DFT results

Compound & Space group & Case & expt. & Theory & Remark & Result \\
\hline
MoW$_{2}$Si$_{6}$ & C222 & (100) biaxial strain, ε = +2.4% & - & PBEsol & - & a 4.524 angstrom; b-axis length 8.124 angstrom; lattice parameter c 6.752 angstrom; theoretical density 8.461 g/cm^3; mean distance to the closest neighbouring atom 2.599 angstrom; shortest Si–neighbor distance in the first coordination shell 2.593 angstrom \\
gamma-Nb4N3 & I4/mmm & +1.5% biaxial strain in the (110) plane & unstrained Nb4N3 (tetragonal ordered, I4/mmm): a = 4.382, c = 8.632 Å; unstrained NbN0.75 (alloy, tetragonal, I4/mmm): density 8.32 g/cm³ (300 K, 42.9 at.% N) & PBE & - & a 4.408 angstrom; lattice parameter c 8.781 angstrom; theoretical density 8.054 g/cm^3; mean distance to the closest neighbouring atom 2.199 angstrom; shortest N–neighbor distance in the first coordination shell 2.195 angstrom; maximum distance from N to its first-shell neighbors 2.214 angstrom \\
RbGaH4 & I-4m2 & - & - & PBEsol & - & a 6.656 angstrom; lattice parameter c 4.362 angstrom; theoretical density 2.737 g/cm^3; mean distance to the closest neighbouring atom 1.832 angstrom; shortest H–neighbor distance in the first coordination shell 1.629 angstrom; maximum distance from H to its first-shell neighbors 1.629 angstrom \\
ZnMgO$_{2}$ & P-4m2 & - & - & PBEsol & - & a 3.248 angstrom; lattice parameter c 4.481 angstrom; theoretical density 4.274 g/cm^3; mean distance to the closest neighbouring atom 1.971 angstrom \\
BiAgSe$_{2}$ & P4/mmm & - & BiAgSe2 (room-temperature phase, hexagonal, P-3m1): density 7.94 g/cm³ (298 K, X-ray) & PBEsol & - & a 4.121 angstrom; lattice parameter c 5.668 angstrom; theoretical density 8.190 g/cm^3; mean distance to the closest neighbouring atom 2.834 angstrom; shortest Bi–X distance (X any atom) 2.834 angstrom \\
SnSi$_{5}$C$_{4}$Ge$_{2}$ & Cm & - & - & r2SCAN & - & a 17.73 angstrom; b-axis length 3.417 angstrom; lattice parameter c 5.983 angstrom; theoretical density 4.357 g/cm^3; mean distance to the closest neighbouring atom 2.020 angstrom; interaxial angle β in the conventional cell 107.9 ° \\
Sm2Fe5Ni12 & R-3m & - & - & PBE & - & a 8.368 angstrom; lattice parameter c 12.19 angstrom \\
Na5CrF8 & R-3m & - & - & PBE+U & - & a 6.566 angstrom; lattice parameter c 16.69 angstrom \\
InCu$_{2}$Ag & F-43m & pressure: 6 GPa & - & r2SCAN & - & a 6.186 angstrom; theoretical density 9.816 g/cm^3; mean distance to the closest neighbouring atom 2.678 angstrom; In-site bond length averaged over the 8 nearest neighbours 2.678 angstrom \\
CuCoTe$_{3}$ & C2/m & (001) biaxial strain, ε = +1% & - & rev-vdW-DF2 & - & a 6.775 angstrom; b-axis length 3.916 angstrom; lattice parameter c 16.88 angstrom; theoretical density 7.565 g/cm^3; mean distance to the closest neighbouring atom 2.588 angstrom; shortest Co–neighbor distance in the first coordination shell 2.367 angstrom \\
KYBiTaO6 & P4mm & - & - & PBE+D3(BJ) & - & a 4.004 angstrom; lattice parameter c 9.376 angstrom; theoretical density 6.781 g/cm^3; mean distance to the closest neighbouring atom 2.164 angstrom \\
Ga$_{2}$In$_{3}$AsSb$_{4}$ & R3m & (0001) biaxial strain, ε = -1.6% & - & PBEsol & - & a 4.369 angstrom; lattice parameter c 55.05 angstrom; theoretical density 5.724 g/cm^3; mean distance to the closest neighbouring atom 2.670 angstrom; shortest Ga–neighbor distance in the first coordination shell 2.609 angstrom; maximum distance from Ga to its first-shell neighbors 2.665 angstrom \\
WC-type WN & - & (0001) biaxial strain, ε = +1% & unstrained WN (hexagonal, P-6m2): density 15940 kg/m³, or 15.94 g/cm³; unstrained WN (simple hexagonal, P-6m2): a = 2.893, c = 2.826 Å (298 K) & PBEsol & - & a 2.876 angstrom; lattice parameter c 2.856 angstrom; theoretical density 16.06 g/cm^3; mean distance to the closest neighbouring atom 2.190 angstrom; shortest W–neighbor distance in the first coordination shell 2.190 angstrom; maximum distance from W to its first-shell neighbors 2.190 angstrom \\
MoP & P-6m2 & - & a = 3.23, c = 3.2 Å (WC type), density 7.34 g/cm³ (hexagonal, 298 K) & PBEsol & - & a 3.208 angstrom; lattice parameter c 3.174 angstrom; theoretical density 7.451 g/cm^3; mean distance to the closest neighbouring atom 2.439 angstrom; shortest Mo–neighbor distance in the first coordination shell 2.439 angstrom; maximum distance from Mo to its first-shell neighbors 2.439 angstrom \\
Sn$_{2}$Zn$_{3}$Pt$_{3}$ & P-6m2 & (0001) biaxial strain, ε = -1.5% & - & PBEsol & - & a 5.968 angstrom; lattice parameter c 4.220 angstrom; theoretical density 13.00 g/cm^3; mean distance to the closest neighbouring atom 2.695 angstrom; shortest Sn–neighbor distance in the first coordination shell 2.752 angstrom; maximum distance from Sn to its first-shell neighbors 2.988 angstrom \\
ZrPbS & P4/nmm & -3% biaxial strain in the (001) plane & - & PBEsol & - & a 3.856 angstrom; lattice parameter c 8.251 angstrom; theoretical density 8.948 g/cm^3; mean distance to the closest neighbouring atom 2.657 angstrom; shortest S–neighbor distance in the first coordination shell 2.623 angstrom; maximum distance from S to its first-shell neighbors 2.802 angstrom \\
Nd2Fe12P7 & P-6 & - & a = 9.28, c = 3.705 Å (diffraction) & PBE & - & a 9.029 angstrom; lattice parameter c 3.686 angstrom \\
CuSr$_{2}$O$_{3}$ & Immm & (001) biaxial strain, ε = +1.5% & CuSr2O3 (Immm): a = 3.503, b = 3.916, c = 12.716 Å (diffraction, on the paper's own axes) & PBEsol & - & a 3.547 angstrom; b-axis length 3.975 angstrom; lattice parameter c 12.40 angstrom; theoretical density 5.446 g/cm^3; mean distance to the closest neighbouring atom 2.112 angstrom; shortest Sr–neighbor distance in the first coordination shell 2.465 angstrom \\
NbTaC & P3m1 & ε_[0001] = +3%, uniaxial & - & PBE & - & a 3.110 angstrom; lattice parameter c 25.64 angstrom; theoretical density 11.05 g/cm^3; mean distance to the closest neighbouring atom 2.203 angstrom; shortest Ta–neighbor distance in the first coordination shell 2.198 angstrom; maximum distance from Ta to its first-shell neighbors 2.205 angstrom \\
olivine-type Al$_{2}$MgS$_{4}$ & - & (010) biaxial strain, ε = +1.5% & Al2MgS4 (Pnma): a = 12.511, b = 7.22, c = 5.921 Å (diffraction, on the paper's own axes) & PBEsol & - & a 12.67 angstrom; b-axis length 7.123 angstrom; lattice parameter c 5.998 angstrom; theoretical density 2.534 g/cm^3; mean distance to the closest neighbouring atom 2.328 angstrom; shortest S–neighbor distance in the first coordination shell 2.247 angstrom \\
Sn$_{8}$AuPd & C222 & - & - & PBE & - & a 6.577 angstrom; b-axis length 11.69 angstrom; lattice parameter c 6.614 angstrom; theoretical density 8.180 g/cm^3; mean distance to the closest neighbouring atom 2.837 angstrom; shortest Sn–neighbor distance in the first coordination shell 2.825 angstrom \\
HfSi3O8 & C2/m & - & - & PBEsol & - & a 8.568 angstrom; b-axis length 5.732 angstrom; lattice parameter c 4.353 angstrom; theoretical density 6.075 g/cm^3; mean distance to the closest neighbouring atom 1.809 angstrom; interaxial angle β in the conventional cell 92.28 ° \\
TiSiC$_{2}$ & P3m1 & - & - & PBE & - & a 3.199 angstrom; lattice parameter c 15.98 angstrom; theoretical density 3.515 g/cm^3; mean distance to the closest neighbouring atom 1.948 angstrom \\
In3V3N8 & Pm & +1.2% biaxial strain in the (001) plane & - & PBE & - & a 8.240 angstrom; b-axis length 3.379 angstrom; lattice parameter c 8.381 angstrom; theoretical density 4.785 g/cm^3; mean distance to the closest neighbouring atom 1.885 angstrom; shortest N–neighbor distance in the first coordination shell 1.711 angstrom \\
NiCuF$_{4}$ & Cmmm & ε_[100] = -3%, uniaxial & - & PBE & doubtful & a 6.453 angstrom; b-axis length 6.797 angstrom; lattice parameter c 3.159 angstrom; theoretical density 4.751 g/cm^3; mean distance to the closest neighbouring atom 1.991 angstrom; shortest F–neighbor distance in the first coordination shell 1.947 angstrom \\
Al$_{5}$P$_{2}$As$_{3}$ & R3m & (0001) biaxial strain, ε = -0.5% & - & PBE & - & a 3.968 angstrom; lattice parameter c 48.98 angstrom; theoretical density 3.146 g/cm^3; mean distance to the closest neighbouring atom 2.417 angstrom; shortest As–neighbor distance in the first coordination shell 2.450 angstrom; maximum distance from As to its first-shell neighbors 2.478 angstrom \\
ZnAl2 & P-3m1 & -3% biaxial strain in the (0001) plane & - & PBE & - & a 2.741 angstrom; mean distance to the closest neighbouring atom 2.741 angstrom; shortest Zn–neighbor distance in the first coordination shell 2.741 angstrom \\
NiRu$_{2}$HfSi$_{4}$ & Pm & ε_[001] = -0.5%, uniaxial & - & r2SCAN & - & a 6.054 angstrom; b-axis length 3.077 angstrom; lattice parameter c 6.157 angstrom; theoretical density 7.989 g/cm^3; mean distance to the closest neighbouring atom 2.358 angstrom; shortest Ru–neighbor distance in the first coordination shell 2.438 angstrom \\
AlTa$_{3}$C$_{2}$ MAX phase & - & ε_[0001] = +3%, uniaxial & unstrained AlTa3C2 (P63/mmc): a = 3.09, c = 19.16 Å, density 12.2 g/cm³ (theoretical density from lattice parameters) & LDA & - & a 3.045 angstrom; lattice parameter c 19.58 angstrom; theoretical density 12.55 g/cm^3; mean distance to the closest neighbouring atom 2.296 angstrom; shortest Ta–neighbor distance in the first coordination shell 2.171 angstrom; maximum distance from Ta to its first-shell neighbors 2.203 angstrom \\
Pt$_{4}$TiZr$_{3}$Si$_{4}$ & Pm & (001) biaxial strain, ε = -1% & - & r2SCAN & - & a 6.502 angstrom; b-axis length 3.843 angstrom; lattice parameter c 7.568 angstrom; theoretical density 10.66 g/cm^3; mean distance to the closest neighbouring atom 2.539 angstrom; shortest Pt–neighbor distance in the first coordination shell 2.427 angstrom \\
SnSiO$_{4}$ & Cmmm & (001) biaxial strain, ε = +0.5% & - & PBEsol & - & a 6.307 angstrom; b-axis length 6.469 angstrom; lattice parameter c 2.947 angstrom; theoretical density 5.823 g/cm^3; mean distance to the closest neighbouring atom 1.844 angstrom; shortest Si–neighbor distance in the first coordination shell 1.770 angstrom \\
TiHfSr$_{2}$O$_{6}$ & Amm2 & (001) biaxial strain, ε = -1.6% & - & PBEsol & - & a 7.793 angstrom; b-axis length 5.604 angstrom; lattice parameter c 5.812 angstrom; theoretical density 6.510 g/cm^3; mean distance to the closest neighbouring atom 2.059 angstrom; shortest O–neighbor distance in the first coordination shell 1.851 angstrom \\